Simulation summary

DFT-r2SCAN run on intermetallic MgNi2Ga(110) surface [Fm-3m, cubic], slab thickness = 6.2 Å finished: work function = 4.37 eV
HSE06@PBE run on β-Ge3N4(0001) surface, slab thickness = 4.6 Å finished: conduction band minimum below the vacuum level = 5.36 eV
r²SCAN+SOC run on fcc Au(110) surface, slab thickness = 4.3 Å finished: work function = 5.11 eV; vs measured: work function = 5.37 eV (fcc, (110) face)
DFT-PBE run on WC-type NbN [P-6m2, hexagonal] (remark: doubtful: it includes the strain energy of another functional's geometry) finished: ΔHf = -1.12 eV per atom; vs measured: NbN (phase not stated): formation enthalpy = -246.86 kJ/mol, or -1.2793 eV/atom (298 K)